Formula, Symmetry, Case, expt., Method, Remark, Result
PbSnSe2, "R-3m, rhombohedral", "(11-20) surface plane, film 10.6 angstroms in thickness", -, LDA, -, work function 4.42 eV
Sr2ZnO2I2, -, "nitrogen incorporated on the oxygen sublattice in a sheet, 1 of 8 replaced", -, HSE06, -, ionization potential 5.88 eV
Ba2PdPH, "P21/m, monoclinic", "(010) surface plane, film 6.6 angstroms in thickness", -, r2SCAN, -, surface energy 0.57 J/m2
Ti3Au5, "P4/mmm, tetragonal", "niobium incorporated on the titanium sublattice (next to 10 Au), 16.7% Nb substitution", -, PBEsol, doubtful: the cell isn't fully relaxed, density of states within about 0.4 eV of the Fermi level 0.870 states/eV per atom; spin polarisation near the Fermi level 4.31 %; net spin moment of the cell 0.790 μB; largest spin moment on one atom 0.343 μB
Cd3Hg2Zn2S7, Cm, "Al substituting for Hg (site 1 of 2), 1 in 6", -, SevenNet-0 (machine-learned potential), -, substitution energy -2.46 eV
α-PbO2-type SnO2, -, "cadmium incorporated on the tin sublattice, 1 of 8 replaced", "SnO2 (Pbcn): band gap = 3.74 eV (film, optical transmission)", PBEsol, -, theoretical widest gap near the Fermi level 1.010 eV; theoretical gap between filled and empty levels 0.000 eV
AgBC4N4, P-43m, -, -, r2SCAN, -, onset of strong absorption (10 per μm) 4.570 eV; reflectance at 589 nm 6.597 %; refractive index at 589 nm 1.691; extinction coefficient at 589 nm 0.000; refractive index at 193 nm 1.595; extinction coefficient at 193 nm 0.006
La6Ru2Zn, "C2/m, monoclinic", -, -, BEEF-vdW, -, density of states within about 0.2 eV of the Fermi level 1.076 states/eV per atom
Y3PtAl3Si2, P-62m, "(10-10) surface, 5.9 Å film", -, PBEsol, -, density of states within about 0.2 eV of the Fermi level 0.365 states/eV per atom
Zr6CO, "R32, rhombohedral", -, -, r²SCAN+D3(BJ), -, density of states within about 0.4 eV of the Fermi level 0.713 states/eV per atom
NaCd4P3, "R-3m, rhombohedral", -, "NaCd4P3 (R-3m): band gap = 1.0 eV (nanostructure, diffuse reflectance)", r2SCAN, -, theoretical band gap 0.39 eV
WPd2Ag, "P4/mmm, tetragonal", "neutral vacancy on the palladium sublattice, simulation box of 32 atoms", -, r²SCAN+SOC, -, density of states within about 0.4 eV of the Fermi level 0.534 states/eV per atom
CaSn2Te3, "P-3m1, trigonal", "(11-20) surface plane, film 11.1 angstroms in thickness", -, r2SCAN, -, electron affinity 3.73 eV
ordered IrIn0.5Ga0.5, "P4/mmm, tetragonal", "(110) surface plane, film 12.6 angstroms in thickness", -, OFR2, -, work function 4.78 eV
CaHf2Ir2, "I4/mmm, tetragonal", "(100) surface plane, film 6.6 angstroms in thickness", -, r2SCAN, -, surface energy 1.73 J/m2
Ti3Ta3Ge4, "C2, monoclinic", "neutral germanium-on-tantalum antisite (6-fold site), 30-site supercell, all Δμ = 0 relative to the elemental phases", -, PET-OMat-S (machine-learned potential), -, formation energy 2.74 eV
ZnHfN2, "I-42d, tetragonal", -, -, HSE06, -, theoretical smallest direct gap 3.831 eV
Hf2TiTe6, "R-3, rhombohedral", "neutral copper interstitial, 36-site supercell, all Δμ = 0 relative to the elemental phases", -, PET-OMat-S (machine-learned potential), doubtful: it includes the strain energy of another functional's geometry, formation energy 0.36 eV
FeCo14Ge, "P4/mmm, tetragonal", "neutral vacancy on the cobalt sublattice (site 1 of 5), simulation box of 32 atoms", -, r2SCAN, -, mean outward shift of the defect site's first shell of neighbours -0.025 Å; largest shift of a host atom 0.029 Å
PrZnSbO, "P4/nmm, tetragonal", "(100) surface plane, film 8.2 angstroms in thickness", -, PBEsol, -, work function 3.16 eV
Al4P2AsSb, "P3m1, trigonal", "neutral vacancy on the aluminum sublattice (next to 1 As and 3 Sb), simulation box of 72 atoms", -, r2SCAN, doubtful, net spin moment of the cell 0.500 μB; largest spin moment on one atom 0.040 μB
HfTi2N4, Cmcm, "neutral He interstitial, 42-atom cell, from the pure elements", -, r²SCAN+SOC, doubtful: it includes the strain energy of another functional's geometry, formation energy 3.64 eV
Hf3Fe, "Cmcm, orthorhombic", -, -, r2SCAN, -, density 12.89 g/cm³; lattice constant a 3.218 Å; lattice constant c 8.754 Å; mean distance from Hf to its 2 nearest neighbours 2.559 Å
Sc3TaNb2C6, "C2/m, monoclinic", "(010) surface plane, film 9.5 angstroms in thickness", -, PBEsol, -, work function 3.55 eV